Computed values

MACE-MPA-0 (machine-learned potential) gives ordered PtGe0.125Si0.875 (space group Cm, #8) a V/N of 15 A^3/atom. GGA-PBEsol gives CaCoSi2O6 (space group C2/c, #15) (FM) a net magnetization of 0.3 μ_B/atom. GGA-PBE gives Pd7Se2 (space group P21/c, #14) a density of states N(E) averaged over approximately EF ± 0.4 eV of 0.570 states/eV per atom. GGA-PBE gives LiNbO2 (space group P63/mmc, #194) (under 1.5 GPa) a theoretical minimum vertical band gap of 1.668 eV. r2SCAN meta-GGA gives ZrTi3NbN5 (space group I4mm) (-3% biaxial strain in the (001) plane) a V/N of 10 A^3/atom. GGA-PBEsol gives InGaScAlO6 (space group R3, #146) (under uniaxial strain of +1% in the [0001] direction, other dimensions fixed) an E_strain of 0.774 meV/atom and a uniaxial stress σ (positive in tension) of 2.843 GPa. GGA-PBE predicts that MnGaGe (space group P4/nmm) has a V/N of 15 A^3/atom. GGA-PBE gives Y3Sc4N7 (space group R-3m, #166) (R-3m configuration, 43% heteroatomic pairs) a ρ of 5.011 g/cm³, a mean nearest-neighbour distance of 2.326 Å, a lattice parameter a of 3.317 Å and a c-axis lattice parameter of 56.82 Å. PBE0@PBE gives In2AlAs2Sb (space group Imm2, #44) (-1% axial strain in the [001] direction) a theoretical minimum vertical band gap of 1.367 eV. HSE06@PBE gives polar orthorhombic ZrO2 (under uniaxial strain of +2.4% in the [100] direction, other dimensions fixed) a theoretical band gap of 5.9 eV. As measured, unstrained ZrO2 (P21/c) has a band gap of 5.5 eV. GGA-PBEsol gives Sb2WO6 (space group Aea2, #41) (biaxial ε∥ = -2%, (010) plane) a lattice parameter a of 5.208 Å, a b-axis lattice constant of 17.40 Å, a c-axis lattice parameter of 5.311 Å, a ρ of 7.225 g/cm³, a mean nearest-neighbour distance of 1.938 Å and a shortest bond length from Sb to its first coordination sphere of 2.034 Å. In experiments on unstrained Sb2WO6 (tungstibite, P21212), the density is 6.9 g/cm³ (single crystal). DFT-LDA gives Ba2CuS3 (space group P-6, #174) a net magnetization of 0.0 μ_B/atom. GGA-PBE gives Ba2HfNbO6 (space group P4/mmm, #123) a formation energy per atom of -3.1 eV/atom. DFT-LDA gives ordered Ba0.5Sr0.5Hf0.5Ti0.5O3 (space group Pmm2, #25) a formation energy per atom of -3.7 eV/atom. DFT-LDA predicts that WNbS3Se (space group P3m1) has a density of states N(E) averaged over approximately EF ± 0.2 eV of 0.463 states/eV per atom. HSE06 hybrid DFT predicts that cubic perovskite CaRuO3 (lattice parameters set to SrRuO3 values) has a largest atomic spin magnetic moment of 1.126 μB. MACE-MPA-0 (machine-learned potential) gives SiGe3 (space group P3m1) (-0.75% biaxial strain in the (0001) plane) a V/N of 22 A^3/atom. SevenNet-l3i5 (machine-learned potential) gives Pb2SrIrO6 (space group Fm-3m, #225) a formation energy per atom of -1.2 eV/atom. GGA-PBE predicts that beta-Li3PO4 (space group Pmn21) has a V/N of 10 A^3/atom. Measurements on it find a volume of 9.72 Å³/atom (diffraction). r2SCAN+SOC gives ordered NaMg0.5Cd0.5 (space group P63/mmc, #194) a V/N of 28 A^3/atom. GGA-PBE predicts that ordered GaP0.5As0.5 (space group P-4m2, #115) (+1% (100) biaxial strain, out-of-plane dimension fixed) has a CBM effective mass of 0.04 m_e. PET-OMat-S (machine-learned potential) gives ordered Ru2Al0.5Ga0.5O4 (space group F-43m, #216) a longitudinal sound speed in the polycrystalline material of 5.887 km/s, an aggregate shear-wave velocity VS of 2.189 km/s and a Debye characteristic temperature from elastic data of 332.5 K. GGA-PBEsol predicts that ordered Hg0.5Zn0.5S (space group P3m1, #156) has a CBM effective mass of 0.06 m_e. rev-vdW-DF2 gives SiO2 (space group Fd-3m, #227) (under 1.5 GPa) a V/N of 17 A^3/atom. Experiment gives SiO2 (Fd-3m) at ambient pressure a volume of 15.04 Å³/atom (diffraction). vdW-DF predicts that Sr2HfSnO6 (space group I4/m, #87) has a theoretical minimum vertical band gap of 3.968 eV. DFT-LDA gives ordered Ti0.5Zr0.5S2 (space group P-3m1, #164) (biaxial ε∥ = +1.2%, (0001) plane) a V/N of 19 A^3/atom. MACE-MPA-0 (machine-learned potential) predicts that Sc2BiAlO6 (space group R3, #146) (remark: without LO-TO splitting) has a top zone-centre optical mode of 644 cm⁻¹. DFT-LDA gives Ba4HfSnO8 (space group C2/m, #12) a CBM effective mass of 0.49 m_e. DFT-LDA gives In2GaAsSb2 (space group P3m1, #156) (under 4.5 GPa) (remark: without LO-TO splitting) a top zone-centre optical mode of 239 cm⁻¹. PET-OMAD-S (machine-learned potential) predicts that ordered Hf0.5Zr0.25Ti0.25N (space group Cmmm, #65) (+1.8% [001]/[010] shear strain) has an E_strain of 1.186 meV/atom and a shearing stress (τ) of 1.923 GPa. SevenNet-l3i5 (machine-learned potential) predicts that CoPd3Si4 (space group P4mm) has a wavenumber of the lowest-lying optical phonon at the Brillouin zone centre (negative if imaginary) of 68.23 cm⁻¹. MACE-MPA-0 (machine-learned potential) gives CoNi2Ru (space group P3m1, #156) a wavenumber of the lowest-lying optical phonon at the Brillouin zone centre (negative if imaginary) of 105.2 cm⁻¹.